Calculated properties

crystal & space group & case & measured & theory & mean atomic volume [Å3/atom] \\
\hline
Ti$_{4}$Co$_{5}$Ni & P4/mmm & -1% biaxial strain in the (110) plane & - & PET-OMat-S (machine-learned potential) & 12.5 \\
ordered Mg$_{0.6}$Zn$_{0.4}$Se & I4/mmm & at 20 GPa & - & vdW-DF-cx & 16.5 \\
ordered CoGe$_{0.25}$Si$_{0.75}$ & R3 & - & - & GFN1-xTB (tight binding) & 11.6 \\
In3V3N8 & P-6 & - & - & PBE & 15.3 \\
Mn3B2TiO8 & Pmc21 & - & - & PBE+U & 10.9 \\
SnO$_{2}$ & P4$_{2}$/nmc & - & SnO2 (P42/mnm): volume 11.92 Å³/atom (diffraction) & SevenNet-l3i5 (machine-learned potential) & 11.9 \\
Mn$_{2}$Cu$_{3}$ & C2/m & +2% biaxial strain in the (001) plane & - & PBEsol & 12.1 \\
PbMgSe2 & P3m1 & - & - & PET-OMAD-S (machine-learned potential) & 31.7 \\
Ga3AlB2N6 & Cm & at 2.5 GPa & - & r²SCAN+D3(BJ) & 11.3 \\
Sc$_{2}$InAlN$_{4}$ & P3m1 & - & - & LDA & 13.2 \\
ordered AlP$_{0.75}$As$_{0.25}$ & I$\bar{4}$2m & - & - & MACE-MPA-0 (machine-learned potential) & 21.3 \\
4H-Ge & - & +4.5% biaxial strain in the (0001) plane & unstrained Ge (Fd-3m): volume 22.64 Å³/atom (298 K, diffraction) & PBEsol & 24.5 \\
ScNbMo2Fe2 & Imm2, no. 44 & - & - & SevenNet-l3i5 (machine-learned potential) & 15.6 \\
WNb$_{2}$Mo$_{3}$Co$_{7}$ & R3m & - & - & PBEsol & 12.6 \\
NiBNP & P-6m2 & - & - & rev-vdW-DF2 & 13.7 \\
Hf$_{2}$V$_{2}$CN$_{3}$ & C2/m & +1% biaxial strain in the (100) plane & - & MACE-MPA-0 (machine-learned potential) & 10.7 \\
RbSnClI2 & P4/mmm & at 4 GPa & - & MACE-MPA-0+D3(BJ) (machine-learned potential) & 35.9 \\
alpha-CsSO$_{2}$F & - & - & - & PET-OMat-S (machine-learned potential) & 24.1 \\
CsPbBr$_{2}$Cl & P4/mmm & -1% biaxial strain in the (110) plane & - & PET-MAD-S 1.6 (machine-learned potential) & 39.7 \\
orthorhombic ZnSiN$_{2}$ & - & -0.75% uniaxial strain along [100] & - & MACE-MPA-0+D3(BJ) (machine-learned potential) & 10.4 \\
YScSb$_{4}$ & Amm2 & - & - & optB88-vdW & 26.3 \\
TlBiS$_{2}$ & R$\bar{3}$m & -2.4% uniaxial strain along [11-20] & unstrained TlBiS2 (R-3m): volume 26.59 Å³/atom (295 K, diffraction) & LDA & 25.2 \\
barium lanthanum ruthenium oxide (Ba2LaRuO6) & R-3, rhombohedral & under 1.5 GPa & Ba2LaRuO6 (P-1) at ambient pressure: volume 15.59 Å³/atom (diffraction) & PET-OMat-S (machine-learned potential) & 15.9 \\
Ba2ZrTiO6 & Pmm2 & - & - & PET-OMat-S+D3(BJ) (machine-learned potential) & 14.1 \\
ordered Ge$_{0.25}$Si$_{0.75}$O$_{2}$ & C2 & - & - & AM05 & 13.6 \\
W$_{2}$NbCN$_{2}$ & P3m1 & - & - & PET-OMAD-S (machine-learned potential) & 10.4 \\
Cr3Si-type Nb$_{3}$Al & - & -0.5% biaxial strain in the (110) plane & - & PBEsol & 17.0 \\
ordered Mg$_{0.5}$Zn$_{0.5}$O & R3m & - & - & PET-OMat-S (machine-learned potential) & 12.3 \\
rock salt ZrN & Fm$\bar{3}$m & - & volume 11.99 Å³/atom (diffraction) & PBE & 12.1 \\
In$_{2}$BAl$_{2}$As$_{5}$ & R3m & - & - & PET-MAD-S 1.6 (machine-learned potential) & 23.2 \\
CdGa$_{2}$O$_{4}$ spinel & - & +1% biaxial strain in the (001) plane & - & r2SCAN & 11.5 \\
K$_{2}$AuInI$_{6}$ & P4/mmm & - & - & PBE & 42.1 \\